HgZnC2O6 (space group R-3) by MACE-MPA-0 (machine-learned potential) => E_form -1.34 eV per atom
ordered Sn0.25Si0.75O2 (space group C2/m) by DFT (r2SCAN) => frequency of the lowest Γ-point optical mode (negative values denote imaginary frequencies) 181.6 cm-1, average ε∞ 3.497, directionally averaged long-wavelength refractive index 1.870
wurtzite CdTe (space group P63mc) by DFT (r2SCAN) => GH 13.59 GPa, E_VRH 36.65 GPa, stiffness matrix element C11 59.23 GPa, stiffness matrix element C12 33.32 GPa, stiffness matrix element C13 27.03 GPa; vs lab value: CdTe (F-43m): shear modulus = 14.2 GPa, Young's modulus = 38 GPa (polycrystal, 298 K)
ordered Mg0.5Zn0.5O (space group P-4m2) by DFT (r2SCAN) => computed E_gap 2.42 eV; vs lab value: Mg0.5Zn0.5O (alloy, P63mc): band gap = 4.5 eV (film)
AgLiS (space group Cmcm), -2% biaxial strain in the (010) plane by DFT (LDA) => energy relative to the unstrained structure 2.248 meV atom⁻¹
Sn3PbS2Se2, sheet, +0.75% biaxial strain in its plane by DFT-PBEsol => mean nearest-neighbour distance 2.655 Å, thickness between the outermost atoms 2.811 Å, shortest bond length from Pb to its first coordination sphere 2.665 Å, longest Pb–X distance (X = first-shell neighbor) 3.079 Å
tungsten(IV) sulfide, sheet by DFT-PBEsol => DOS near EF (about ±0.2 eV) 0.239 states/eV per atom
ordered Hg0.25Zn0.75Se (space group P3m1) by DFT-PBEsol => mean atomic volume 23.9 Å³ per atom
CuP2 (space group P21/c), +1% biaxial strain in the (010) plane by LDA (VWN) => computed minimum direct energy gap 0.833 eV
chromium diantimonide (space group Fdd2), -3% biaxial strain in the (010) plane by DFT-PBE (remark: doubtful) => energy relative to the unstrained structure 21.02 meV atom⁻¹
ordered K0.6Na0.4Cl (space group Immm), +0.5% uniaxial strain along [010] by DFT-PBE => computed E_gap 4.95 eV
cubic lanthanum aluminum oxide, -0.75% biaxial strain in the (001) plane by DFT-PBEsol => mean atomic volume 10.7 Å³ per atom; vs lab value: unstrained LaAlO3 (Pm-3m): volume = 11.11 Å³/atom (diffraction)
InGa2As3 (space group P3m1) by PET-MAD-S 1.6 (machine-learned potential) => bulk modulus B 59 GPa
Hf9W4Ni (space group P6_3/mmc) by DFT-PBE => cell length a 8.695 Å, lattice parameter c 8.482 Å
L10 NiFe (space group P4/mmm) by DFT-PBEsol => magnetization M 1.65 μ_B/atom; vs lab value: NiFe (alloy, Fm-3m): saturation moment per atom = 1.64 μB (magnetic induction)
zinc silicon nitride (space group R3m), -1.5% uniaxial strain along [11-20] by DFT-PBEsol => energy relative to the unstrained structure 1.998 meV atom⁻¹, σ (uniaxial, tension positive) -4.012 GPa